When K1 S4 Si1 Yb1 (P21) is measured, a = 6.316, b = 6.557, c = 8.571 Å (single crystal, 298 K, single-crystal X-ray diffraction, on the paper's own axes).
Task: estimate the r²SCAN result for K1 S4 Si1 Yb1 [P2₁].
Answer: unit-cell parameter a 6.409 angstrom, lattice constant b 6.625 angstrom, cell length c 8.553 angstrom and β 107.21 °

Q: What does r2SCAN0 give for LaVI5O16 [P21/c]?
A: The unit-cell parameter a is 7.482 angstrom, the lattice constant b is 17.999 angstrom, the cell length c is 12.638 angstrom and the β is 124.20 °.

Experiment gives W10O29 (P2/m) a = 12.08, b = 3.782, c = 23.62 Å (polycrystal, powder X-ray diffraction, on the paper's own axes).
Q: What does vdW-DF2 give for W10O29 [P2/m]?
A: The unit-cell parameter a is 12.323 angstrom, the lattice constant b is 3.854 angstrom, the cell length c is 24.214 angstrom and the β is 94.38 °.

Measurements on EuCdGeSe4 (Ama2) find a = 10.752, b = 10.627, c = 6.674 Å (293 K, X-ray diffraction, on the paper's own axes).
Q: What does optB88-vdW give for EuCdGeSe4 [Ama2]?
A: The unit-cell parameter a is 10.715 angstrom, the lattice constant b is 10.581 angstrom and the cell length c is 6.754 angstrom.

Experimentally, PdCrO2 (R-3m) has a = 2.923, c = 18.093 Å (delafossite, 300 K, hexagonal setting, synchrotron X-ray powder diffraction).
Task: estimate the HSE06+D3 result for delafossite PdCrO₂.
Answer: unit-cell parameter a 2.901 angstrom and cell length c 17.916 angstrom

Experimentally, ZnS (F-43m) has a = 5.41 Å (quoted from Landolt-Börnstein).
Q: What does PBE+D3 give for zinc-blende ZnS [F4̄3m]?
A: The unit-cell parameter a is 5.376 angstrom.

In the lab, Sn2Ta2O7 (Fd-3m) shows a = 10.57 Å (sukulaite).
Task: estimate the r²SCAN result for pyrochlore Sn₂Ta₂O₇.
Answer: unit-cell parameter a 10.635 angstrom

Q: What does GGA-PBEsol give for In1 K1 Se2 [C2/c]?
A: The unit-cell parameter a is 11.431 angstrom, the lattice constant b is 11.443 angstrom, the cell length c is 15.645 angstrom and the β is 100.49 °.